Simulation summary

Compound & Symmetry & System & Functional & Calculated energy band gap [eV] & experiment \\
\hline
Ge$_3$SeTe$_2$ & C2/m & - & HSEsol & 0.51 & - \\
cubic indium digermanate & - & - & PBEsol & 1.31 & In2Ge2O7 (C2/m): band gap = 4.43 eV \\
AlGaO$_3$ & R32 & - & r²SCAN & 4.84 & AlGaO3 (alloy, R-3c): band gap = 6.45 eV (film, XPS energy-loss onset) \\
NaAu2 & Fd-3m & -1.5% biaxial strain in the (001) plane & LDA & 0.00 & - \\